Simulation summary

Mn2Al3Si3O11(OH)3 in P21/m was studied in SCAN, where its bulk modulus B0 equals 147 GPa.
CsCl-type CsI in Pm-3m was studied in r2SCAN+rVV10, where its bulk modulus B0 equals 14 GPa. As measured, it has a bulk modulus of 12.2 GPa.
Within BLYP, matlockite-type BaClF is found to have a bulk modulus B0 of 38 GPa. When BaClF (P4/nmm) is measured, the bulk modulus is 44 GPa (single crystal, 298 K, ultrasonic pulse echo and Brillouin scattering).
perovskite EuTiO3 in Pm-3m was studied in PBE+D3, where its bulk modulus B0 equals 185 GPa. In the lab, EuTiO3 (Pm-3m) shows a bulk modulus of 180.9 GPa (cubic perovskite, powder, 300 K, high-pressure x-ray diffraction).
Within revTPSS, garnet-type Co3Al2Si3O12 is found to have a bulk modulus B0 of 180 GPa.
calcite CaCO3 was studied in LAK, where its bulk modulus B0 equals 88 GPa. In the lab, CaCO3 (R-3c) shows a bulk modulus of 71 GPa (calcite).
Within PBE+D3, Na3Li(SO4)2·6H2O in R3c is found to have a bulk modulus B0 of 34 GPa.
α-Mn2SiO4 was studied in vdW-DF-cx, where its bulk modulus B0 equals 123 GPa. Experimentally, Mn2SiO4 (Pnma) has a bulk modulus of 128 GPa (olivine, single crystal, 298 K, adiabatic).
Os in P6_3/mmc was studied in B3LYP, where its bulk modulus B0 equals 401 GPa. Experimentally, it has a bulk modulus of 426 GPa.
Within SCAN, blue gold (AuIn2) is found to have a bulk modulus B0 of 84 GPa.
NaBH4 in P4_2/nmc was studied in vdW-DF3-opt2, where its bulk modulus B0 equals 22 GPa. Experimentally, it has a bulk modulus of 22.2 GPa (tetragonal).
paraelectric SbSI was studied in r²SCAN, where its bulk modulus B0 equals 14 GPa.